First-principles data

We ran DFT (PBEsol) on FeNiP in Pm (+2% biaxial strain in the (010) plane) and found that its D(E) averaged from about 0.2 eV below to about 0.2 eV above E_F is 0.492 states/eV per atom, its spin polarization near the Fermi level is -58.93 % and its largest on-site spin moment is 2.144 Bohr magnetons.
We ran PBE+D3 on ordered InGa₀.₅Al₀.₅O₃ in P6̄m2, No. 187 (-1% isotropic strain within the (0001) plane) and found that its computed bandgap energy is 1.73 eV.
We ran DFT (PBEsol) on yttrium orthoniobate in P2/c, No. 13 (ε_biax = +2% in the (010) plane, all other strains zero) and found that its min. optical phonon freq. at Γ (imag. as negative) is 133.1 cm-1, its average ε_∞ is 4.947 and its mean long-wavelength refractive index is 2.224.
We ran PET-OMAD-S (machine-learned potential) on Ga₃V₃N₈ in P6̄, No. 174 (+2% isotropic strain within the (0001) plane) and found that its energy relative to the unstrained structure is 8.008 meV atom⁻¹ and its mean in-plane stress σ_∥ (positive = tensile) is 5.081 GPa.
We ran PW91 on SnPt₂Sb₂Te₆ in R3m, No. 160 and found that its D(E) averaged from about 0.4 eV below to about 0.4 eV above E_F is 0.473 states/eV per atom.
When ordered Ge₀.₂Si₀.₈ in R3m, No. 160 (+2% isotropic strain within the (101̄0) plane) is calculated with GFN1-xTB (tight binding), the computed minimum direct band gap is 0.928 eV.
When Ge₃C in R3m, No. 160 is calculated with GFN1-xTB (tight binding), the Debye temperature from elastic constants is 300.3 K.
When Sc4HfZrO10 in Amm2 (-1.5% biaxial strain in the (001) plane, other dimensions held) is calculated with DFT (PBEsol) (remark: doubtful: the differences between the cells may be largely numerical noise or rounding), the hole conductivity effective mass (directional harmonic mean) is 1.532 m₀.
When Cd3HgZn2Te6 in P3m1 (at 1.5 GPa) is calculated with DFT (PBEsol) (remark: doubtful: the gap is so narrow that the bands may be inverted), the hole conductivity effective mass (directional harmonic mean) is 0.104 m₀.
When rock-salt lutetium monobismuthide (+1.6% uniaxial deformation along [111], cell otherwise fixed) is calculated with MACE-MPA-0 (machine-learned potential) (remark: without LO-TO splitting), the highest-frequency Γ mode without LO–TO splitting is 111 cm-1.
We ran DFT (PBEsol) on CaPbHf₂O₆ in P4/mmm, No. 123 and found that its atomic volume is 13.6 Å³/atom.
Experiment gives VO2 (P21/c) a Debye temperature of 750 K (semiconducting (low-temperature), 150 to 300 K, calorimetric, heat capacity). We ran DFT (PBE) on vanadium(IV) oxide in P2₁/c, No. 14 and found that its polycrystalline transverse sound velocity is 4.461 km/s and its Debye temperature from elastic constants is 704.3 K.
When ordered Ge₂.₅Si₀.₅N₄ in I4̄, No. 82 (ε_biax = +2% in the (001) plane, all other strains zero) is calculated with r2SCAN meta-GGA (remark: doubtful), the hole conductivity effective mass (directional harmonic mean) is 1.499 m₀ and the energy relative to the unstrained structure is 12.99 meV atom⁻¹.
We ran PBE+U on GeZr₂O₆ in C222, No. 21 and found that its electron effective mass m* is 0.69 m₀.
When CrZrCN in Cm is calculated with MACE-MPA-0 (machine-learned potential), the bulk modulus B is 206 GPa.
We ran PET-OMat-S (machine-learned potential) on Hf2RuNiSi2 in R-3m and found that its arithmetic mean of the Voigt and Reuss shear moduli is 44.11 GPa, its Hill Young's modulus E_H is 119.4 GPa, its C11 is 173.1 GPa, its C12 is 106.9 GPa, its C13 is 114.4 GPa and its C33 is 209.2 GPa.
When WCo₃PtNi₃ in P4̄m2, No. 115 is calculated with WC, the magnetization M is 0.39 μB per atom.
When a sheet of ZnTeO4 is calculated with DFT (PBE), the ionisation energy is 8.08 eV.
When Li₈NbO₆ in R3̄, No. 148 is calculated with PET-OMat-S (machine-learned potential), the atomic volume is 8.9 Å³/atom.
When FePt₂Cu in Pmmm, No. 47 (+2% uniaxial deformation along [010], cell otherwise fixed) is calculated with DFT (PBEsol), the D(E) averaged from about 0.4 eV below to about 0.4 eV above E_F is 0.742 states/eV per atom, the largest on-site spin moment is 3.104 Bohr magnetons and the uniaxial tensile stress (negative in compression) is 5.826 GPa.
When WSi in P6̄m2, No. 187 is calculated with PET-OMat-S (machine-learned potential), the formation enthalpy is -0.06 eV atom⁻¹.
When Ca₃Pb in Pm3̄m, No. 221 (-2% isotropic strain within the (110) plane) is calculated with PET-OMat-S (machine-learned potential), the energy relative to the unstrained structure is 4.838 meV atom⁻¹ and the mean in-plane stress σ_∥ (positive = tensile) is -1.215 GPa.
When InPS₂Te₂ in C2, No. 5 (-3% isotropic strain within the (001) plane) is calculated with PBE+D3(BJ), the energy relative to the unstrained structure is 5.922 meV atom⁻¹ and the mean in-plane stress σ_∥ (positive = tensile) is -1.116 GPa.
We ran revPBE on GaAlSe₃ in C2/m, No. 12 (P = 2 GPa) and found that its computed bandgap energy is 0.38 eV.
We ran DFT (PBEsol) on AlB₂P₂Sb in P3m1, No. 156 (P = 2.5 GPa) and found that its computed bandgap energy is 0.26 eV.
When BaPbTiSnO₆ in F4̄3m, No. 216 (under uniaxial strain of +2.4% in the [001] direction) is calculated with PET-OMAD-S (machine-learned potential), the energy relative to the unstrained structure is 4.893 meV atom⁻¹ and the uniaxial tensile stress (negative in compression) is 4.859 GPa.
We ran DFT-LDA on TiSn₃S₄Se₄ in C2/m, No. 12 (+3% isotropic strain within the (010) plane) and found that its computed bandgap energy is 0.00 eV.
We ran optB88-vdW on 2H-tungsten(IV) telluride and found that its min. optical phonon freq. at Γ (imag. as negative) is 17.15 cm-1.
We ran DFT (PBE) on Nb₃V₃As₂ in R32, No. 155 and found that its atomic volume is 15.2 Å³/atom.
We ran r2SCAN meta-GGA on In₇AlN₇As in Pm, No. 6 and found that its mean bond length between the N site and its 4 nearest neighbours is 2.161 Å.
When HfSSe in P3m1 (+1.5% uniaxial strain along [1-100], other dimensions held) is calculated with GW (G₀W₀@PBE), the computed bandgap energy is 1.33 eV.
Experimentally, unstrained PtS2 (P-3m1) has a volume of 18.26 Å³/atom (diffraction). When platinum disulphide in P3̄m1, No. 164 (under uniaxial strain of +1% in the [11̄00] direction) is calculated with MACE-MPA-0+D3(BJ) (machine-learned potential) (remark: doubtful: it relaxed to a cell whose proportions differ from the given one's by over 8%), the atomic volume is 18.3 Å³/atom.